DFT results

FeCo6Pt7 in P4/mmm by PBE -> density of states within about 0.4 eV of the Fermi energy 1.129 states/eV per atom, spin polarization near the Fermi level -59.79 %, largest on-site spin moment 2.981 Bohr magnetons
AlNi in P4/mmm by EAM (force field) -> V/N 11.4 Å³/atom; vs experiment: AlNi (Pm-3m): volume 11.96 Å³/atom (diffraction)
LiNiCdIn in F-43m, (110) surface, 6.8 Å film by PBEsol -> work function Φ 4.08 eV
Te in P3121, (0001) surface, 11.9 Å film by r2SCAN+D3(BJ) (remark: doubtful: it includes the strain energy of another functional's geometry) -> surface energy 0.60 J m⁻²
(100)-oriented TiVSi2 surface in Immm, 6.8-Å-thick slab by PBEsol -> density of states within about 0.2 eV of the Fermi energy 0.792 states/eV per atom
NbWSe2Te2 in P3m1, neutral Te-on-Se antisite (next to 3 Nb), 24-atom cell, from the pure elements by PBEsol (remark: doubtful: it includes the strain energy of another functional's geometry) -> defect formation enthalpy ΔHf 0.91 eV
ordered Mg0.5Cd0.5SnO3 in R3, substitutional vanadium impurity at the Sn site (site 2 of 2), substituted fraction x = 1/8 by PBE -> a 5.426 Å, unit-cell edge length c 14.62 Å, mean distance between the dopant and its 6 nearest neighbours 1.981 Å, relative change in volume per atom -1.258 %
LuAP in Imma by PBEsol -> ω_max(Γ) of the simulation cell 756.5 cm-1
zinc-blende BeSe in F-43m, As substituting for Se, 1 in 27 by SevenNet-l3i5 (machine-learned potential) -> ΔE_sub 1.56 eV
GaAl2As3 in Imm2, (100) surface, 6.0 Å film by PBE (remark: doubtful: it includes the strain energy of another functional's geometry) -> surface energy 0.71 J m⁻²
Al3As2Sb in I-4m2, neutral Al antisite on the Sb site, 54-atom supercell, elemental reference states by revTPSS (remark: doubtful: it includes the strain energy of another functional's geometry) -> defect formation enthalpy ΔHf 2.31 eV
TlSe-type thallium indium ditelluride, substitutional Pb impurity at the In site, Pb doping level: 25% by r2SCAN -> a 8.637 Å, unit-cell edge length c 7.374 Å, mean distance between the dopant and its 4 nearest neighbours 3.015 Å, relative change in volume per atom 0.789 %
In2B2As3P in Fmm2 by PBEsol+D3 -> density of states within about 0.4 eV of the Fermi energy 0.098 states/eV per atom
Hf2N2S in Immm, neutral N interstitial, 25-atom cell, from the pure elements by PBE (remark: doubtful: it includes the strain energy of another functional's geometry) -> defect formation enthalpy ΔHf 2.35 eV
luzonite-type In0.25Ga0.75As by HSE06@PBE -> calculated Eg 0.89 eV; vs experiment: In0.25Ga0.75As (alloy, F-43m): band gap 1.18 eV (film, strained on GaAs, optical measurement)
In2GaAs3 in P3m1 by PBEsol -> E_form -0.22 eV per atom